According to HSEsol, Rb$_{3}$S$_{3}$Sb in P2$_{1}$3, #198 has an enthalpy of formation of -1.06 eV/atom. At the r2SCAN+U level, Cl$_{6}$MoRu in R3, #146 shows a volume per atom of 24.9 Å^3/atom. According to r2SCAN+rVV10, VWO4 in C2/m has a total magnetic moment per atom of 0.33 μB per atom. According to r²SCAN, RbSn in P42/nnm has a volume per atom of 55.4 Å^3/atom. Experimentally, RbSn (I41/acd) has a volume of 41.50 Å³/atom (295 K, diffraction). At the r²SCAN level, CsSeF7 in R3 shows a crystal density of 3.52 g/cc, a formation energy ΔE$_{cp}$ relative to the most competing phases of 44 meV per atom and a cohesion energy of 3.00 eV/atom. At the r2SCAN+rVV10 level, C$_{6}$STl$_{2}$ in R$\bar{3}$m, #166 shows a bulk modulus B of 64 GPa. According to r²SCAN, O$_{4}$RhV in I4$_{1}$md, #109 has a crystal density of 5.96 g/cc, a formation energy ΔE$_{cp}$ relative to the most competing phases of -23 meV per atom and a cohesion energy of 5.41 eV/atom. According to HSE, monoclinic NaS$_{2}$Sb has a calculated E$_{g}$^dir of 1.59 eV. In the lab, NaS2Sb (alloy, Fm-3m) shows a smallest direct gap of 2.0 eV (film, optical absorption).